{"compound": "bcc Fe", "system": "(001)-plane biaxial strain: +1%", "expt.": "unstrained Fe (Im-3m): volume = 11.78 Å³/atom (diffraction)", "method": "revTPSS", "volume [Å3/atom]": 11.0}
{"compound": "TaMoS4", "space_group": "Pm", "method": "PBE+D3(BJ)", "volume [Å3/atom]": 17.8}